Bi₂WO₆ (Aea2, no. 41); r2SCAN (remark: without LO-TO splitting); top optical phonon 990 cm⁻¹ [lab value: Bi2WO6 (orthorhombic Aurivillius, Pca21): highest zone-centre phonon = 816 cm⁻¹ (powder, 300 K, Raman)]
FrPtF₆ (R3̄m, no. 166); PET-MAD-S 1.6 (machine-learned potential) (remark: doubtful: it relaxed to a cell whose proportions differ from the given one's by over 8%; without LO-TO splitting); top optical phonon 629 cm⁻¹
PbF₂ (P4₂/mnm, no. 136); PBEsol (remark: without LO-TO splitting); top optical phonon 374 cm⁻¹ [lab value: PbF2 (Fm-3m): highest zone-centre phonon = 257 cm⁻¹ (300 K, Raman scattering)]
ordered CdS₀.₂Te₀.₈ (R3m, no. 160), +1.6% [11̄00] uniaxial strain, lateral dimensions fixed; Stillinger-Weber (force field) (remark: without LO-TO splitting); top optical phonon 326 cm⁻¹